rhombohedral CdMgCl₂ (#166) | PET-OMat-S (machine-learned potential) (remark: doubtful: it includes the strain energy of another functional's geometry) | energy of formation -1.40 eV per atom
trigonal ZrCaSeO₆ (#149), +1.6% biaxial strain in the (11-20) plane | HSE06 | calculated smallest direct gap 4.049 eV | energy relative to the unstrained cell 3.381 meV/atom | mean in-plane stress, positive in tension 2.533 GPa
orthorhombic CuRhLu₂Ge₄ (#38), -1% uniaxial strain along [010] | r2SCAN | calculated band gap 0.00 eV
B19 PdTi, +1% uniaxial strain along [001] | SOGGA | volume 15.0 Å³ per atom [expt.: unstrained PdTi (Pm-3m): volume 16.08 Å³/atom (diffraction)]
La2Ir4GaSi3 (P-4m2) | r2SCAN+SOC | volume 17.8 Å³ per atom
rhombohedral Bi₂FeSrO₆ (#146), +3% uniaxial strain along [0001] | PBEsol+U | net moment 0.40 μB per atom
orthorhombic Hf₂CuScN₄ (#63) | GAM | hole mass (harmonic mean over directions) 0.953 m_e
orthorhombic Zr₃MgO (#63) | r2SCAN | density of states within about 0.2 eV of the Fermi level 0.555 states/eV per atom | shear modulus (Hill average) 68.35 GPa | Young's modulus (Hill average) 169.5 GPa | Poisson's ratio (Hill average) 0.240 | longitudinal speed of sound in a polycrystal 5.955 km/s | transverse speed of sound in a polycrystal 3.483 km/s
tetragonal Fe₇Mn (#139) | MEAM (force field) | elastic constant C44 115.7 GPa | Poisson's ratio (Hill average) 0.283 | longitudinal speed of sound in a polycrystal 5.927 km/s | transverse speed of sound in a polycrystal 3.259 km/s | elastic Debye temperature 475.4 K
rhombohedral RbSbTe₂ (#160) | r2SCAN | elastic constant C13 17.99 GPa | elastic constant C33 49.24 GPa | elastic constant C44 16.81 GPa | Poisson's ratio (Hill average) 0.266 | longitudinal speed of sound in a polycrystal 3.091 km/s | transverse speed of sound in a polycrystal 1.744 km/s
orthorhombic Ni₄AuFe₂ (#44) | r2SCAN | density of states within about 0.2 eV of the Fermi level 0.823 states/eV per atom | spin polarisation near the Fermi level -63.34 % | largest spin moment on one atom 3.059 μB
orthorhombic ZrS₃ (#63), +0.5% uniaxial strain along [001] | r2SCAN+D3(BJ) | energy relative to the unstrained cell 0.220 meV/atom | uniaxial stress, positive in tension 0.717 GPa
orthorhombic Al₄Cu₂Ni (#65), on the lattice of IrCu2Al4 | MS2 | calculated band gap 0.00 eV
Pb3P2Se6 (P-3) | GLLB-SC | calculated smallest direct gap 2.048 eV
monoclinic ZnHg₂Mg₃Te₆ (#8) | HSE06 | calculated smallest direct gap 1.646 eV
tetragonal Al₅Co₂Ta (#139), at 6 GPa | EAM (force field) (remark: doubtful: it relaxed to a cell whose proportions differ from the given one's by over 8%) | bulk modulus 150 GPa